formula & space group & case & functional & remark & result & measured \\
\hline
wurtzite InP & P63mc & +1.6% uniaxial strain along [1-100] & Vashishta (force field) & - & mean atomic volume 26.0 A^3/atom & unstrained InP (F-43m): volume 25.41 Å³/atom (diffraction) \\
CuO & P42/mmc & - & PBE & without LO-TO splitting & highest optical phonon frequency at Γ 517 cm^-1 & CuO (monoclinic (tenorite), C2/c): highest zone-centre phonon 625 cm⁻¹ (powder, 300 K, Raman spectroscopy) \\